Simulation summary

We ran PET-OMat-S (machine-learned potential) on CaAl$_{2}$Se$_{4}$ (No. 82) and found that its atomic volume is 28 Å³/atom.
We ran PET-OMat-S (machine-learned potential) on Ru3Al5 (P4mm) and found that its atomic volume is 15 Å³/atom.
When half-Heusler MgPtSb (+1% biaxial strain parallel to (110)) is calculated with HSE06 hybrid DFT, the atomic volume is 21 Å³/atom.
We ran r2SCAN meta-GGA on ordered Ga$_{0.2}$Al$_{0.8}$P (No. 82) and found that its atomic volume is 21 Å³/atom.
When ordered Cs$_{1.5}$Rb$_{0.5}$AuP (No. 6) is calculated with r²SCAN+D4+SOC, the atomic volume is 34 Å³/atom.
We ran PET-OMAD-S (machine-learned potential) on Ga$_{2}$AlBN$_{4}$ (No. 111) and found that its atomic volume is 10 Å³/atom.
We ran DFT (PBEsol) on MnCo$_{2}$Sn (No. 123) and found that its atomic volume is 13 Å³/atom. Measurements on MnCo2Sn (Fm-3m) find a volume of 13.57 Å³/atom (diffraction).
We ran HSE06 hybrid DFT on LaLuAg$_{2}$Cu$_{2}$Zn$_{6}$ (No. 44) (+0.8% biaxial strain parallel to (010)) and found that its atomic volume is 18 Å³/atom.
We ran DFT (PBEsol) on CdTlCl (P4/nmm) and found that its atomic volume is 28 Å³/atom.
When Ti$_{3}$VMo$_{2}$Ru$_{2}$N$_{4}$ (No. 5) is calculated with r2SCAN meta-GGA, the atomic volume is 12 Å³/atom.
When Pd$_{7}$Co (No. 225) is calculated with TM, the atomic volume is 14 Å³/atom.
We ran MACE-MPA-0 (machine-learned potential) on SrCa$_{4}$Bi$_{2}$O$_{2}$ (No. 25) and found that its atomic volume is 26 Å³/atom.
When Mo$_{2}$Ag$_{2}$Cu (No. 107) is calculated with EAM (force field) (remark: doubtful: it relaxed to a cell whose proportions differ from the given one's by over 8%), the atomic volume is 16 Å³/atom.
We ran SevenNet-l3i5 (machine-learned potential) on Na$_{5}$H$_{4}$F (No. 12) and found that its atomic volume is 14 Å³/atom.
We ran r²SCAN+D3(BJ) on monoclinic MgWO$_{4}$ and found that its atomic volume is 11 Å³/atom. Measurements on it find a volume of 10.98 Å³/atom (diffraction).
When Sc$_{3}$Cu$_{2}$ (No. 139) (P = 4 GPa) is calculated with r2SCAN meta-GGA, the atomic volume is 18 Å³/atom.
We ran AM05 on Ag3Al (Cmmm) and found that its atomic volume is 16 Å³/atom.
When HfZnCuAl (No. 216) is calculated with HSE06 hybrid DFT, the atomic volume is 16 Å³/atom.
When LiTiPdAl (No. 216) is calculated with DFT (PBEsol), the atomic volume is 14 Å³/atom.
When Ti$_{3}$Zn$_{2}$Ga (No. 65) is calculated with DFT-LDA, the atomic volume is 14 Å³/atom.
We ran AM05 on PtAgCu$_{6}$ (No. 123) and found that its atomic volume is 13 Å³/atom.
We ran vdW-DF on ordered Cd$_{0.5}$Zn$_{0.5}$Se$_{0.75}$Te$_{0.25}$ (No. 5) and found that its atomic volume is 30 Å³/atom.
We ran HSE06 hybrid DFT on Mg2HgO3 (C2/m) and found that its atomic volume is 12 Å³/atom.
When Sc$_{4}$Au$_{3}$ (No. 166) is calculated with r²SCAN+SOC, the atomic volume is 21 Å³/atom.
When NOIF$_{4}$ (No. 108) (P = 3 GPa) is calculated with HSE06+D3, the atomic volume is 15 Å³/atom.
We ran r²SCAN-L on ZrCoAs (No. 216) (-2.4% biaxial strain parallel to (001)) and found that its atomic volume is 16 Å³/atom.
We ran DFT-LDA on LaCu$_{2}$Al$_{3}$ (No. 191) and found that its atomic volume is 17 Å³/atom.
When ordered In$_{0.75}$Ga$_{0.25}$P$_{0.75}$As$_{0.25}$ (No. 6) (-0.75% biaxial strain parallel to (001)) is calculated with DFT (PBEsol), the atomic volume is 24 Å³/atom.
We ran DFT (PBEsol) on Nb$_{2}$Ta$_{4}$Mo$_{3}$ (No. 164) and found that its atomic volume is 17 Å³/atom.
When GeF$_{4}$ (No. 217) (P = 2 GPa) is calculated with HSE06+D3, the atomic volume is 14 Å³/atom. As measured, GeF4 (I-43m) at ambient pressure has a volume of 16.50 Å³/atom (diffraction).
We ran r2SCAN meta-GGA on La$_{2}$SiO$_{5}$ (No. 141) and found that its atomic volume is 17 Å³/atom.
When LaInSi$_{2}$ (No. 164) (-3% biaxial strain parallel to (11-20)) is calculated with r²SCAN+SOC, the atomic volume is 23 Å³/atom.